Calculated properties

With DFT (LDA), we obtain for the P_{As} defect (4-fold site) in orthorhombic NiCoLaAs2 (#67) (on 1 of 12 sublattice sites) (remark: doubtful: it includes the strain energy of another functional's geometry) an energy of substitution of -0.6 eV. With PBEsol+U, we obtain for the (110) surface of CaZnP (C2/m) (11.2 Å film) (remark: doubtful: it includes the strain energy of another functional's geometry) a surface formation energy of 1.1 J/m². With DFT (r2SCAN), we obtain for tetragonal SnCdPb2Te4 (#123) a lattice constant a of 4.527 angstrom, a length of lattice vector c of 12.75 angstrom, a crystal density of 7.348 g/cm³, a mean nearest-neighbour distance of 3.143 angstrom and an avg. distance from Cd to its 6 NNs of 3.169 angstrom. With AM05, we obtain for trigonal CuMgSi (#157) a near-Fermi-level density of states (DOS, window half-width ≈ 0.4 eV) of 0.380 states/eV per atom. With PET-OMAD-S (machine-learned potential), we obtain for hexagonal ZnAuLa2Si2 (#187) a Voigt–Reuss–Hill shear modulus of 43.59 GPa, a VRH-averaged elastic modulus E of 111.6 GPa, a c11 of 164.4 GPa, a c12 of 66.97 GPa, a c13 of 59.10 GPa and a c33 of 93.81 GPa. Calculations on the N_{O} defect (2-fold site) in orthorhombic SbTaO4 (#52) (3.12% N substitution) with SOGGA11-X yield a theoretical largest energy gap near the Fermi level of 3.871 eV, a theoretical electronic gap between occupied and empty levels of 3.871 eV, a M_tot per cell of 1 μB and a largest local magnetic moment (spin contribution) of 0.572 μB. When undoped SbTaO4 (Pna21) is measured, the band gap is 3.7 eV (powder, diffuse reflectance). With hybrid DFT (HSE06), we obtain for orthorhombic Al4AgNiCo2 (#65) a theoretical VBM–CBM gap of 0.0 eV. With r2SCAN+D3(BJ), we obtain for the neutral Vac_{O} defect (next to 1 Hf and 2 V) in orthorhombic ordered V2Hf0.5Ti0.5O5 (#38) (supercell of 48 atoms) a M_tot per cell of 24 μB and a largest local magnetic moment (spin contribution) of 1.603 μB. Calculations on the neutral V_{Co} defect in tetragonal In2CoSc3 (#123) (supercell of 24 atoms) with DFT (PBEsol) yield a near-Fermi-level density of states (DOS, window half-width ≈ 0.4 eV) of 0.686 states/eV per atom, a degree of spin polarisation around EF of 7.34 % and a largest local magnetic moment (spin contribution) of 0.826 μB. With DFT (r2SCAN), we obtain for the neutral B_{i} defect in cubic Au4SrSb (#216) (supercell of 24 atoms) a displacement d_max of the most displaced host atom of 0.479 angstrom. Calculations on the neutral V_{B} defect in cubic Zr4BN3 (#221) (supercell of 32 atoms) with DFT (r2SCAN) yield an average outward relaxation of the first-neighbor shell around the defect of 0.041 angstrom and a displacement d_max of the most displaced host atom of 0.041 angstrom. With r2SCANh, we obtain for Hg substituting for Al in CsAlF4 (P-62m) (1 in 6) a theoretical largest energy gap near the Fermi level of 4.787 eV, a theoretical electronic gap between occupied and empty levels of 1.628 eV, a M_tot per cell of 1 μB and a largest local magnetic moment (spin contribution) of 0.346 μB. With DFT (PBEsol), we obtain for the (100) surface of Hf5RhSb2 (I4/mcm) (10.9 Å film) a near-Fermi-level density of states (DOS, window half-width ≈ 0.2 eV) of 1.025 states/eV per atom. With r2SCAN+D3(BJ)-ATM, we obtain for the neutral V_{As} defect (next to 3 Pd and 6 Y) in trigonal PdYAs (#157) (supercell of 27 atoms) (remark: doubtful: the moment doesn't fit the electron count, so bands are partly filled on this k-mesh) a M_tot per cell of 0.555 μB and a largest local magnetic moment (spin contribution) of 0.034 μB. With hybrid DFT (HSE06), we obtain for the (0001) facet of trigonal Sr3As2 (#164) (6.7-Å-thick slab) a theoretical VBM–CBM gap of 1.6 eV. Calculations on orthorhombic Pt2Y3Si3 (#63) with DFT (PBEsol) (remark: without LO-TO splitting) yield an ω_max(Γ) of 351 cm-1.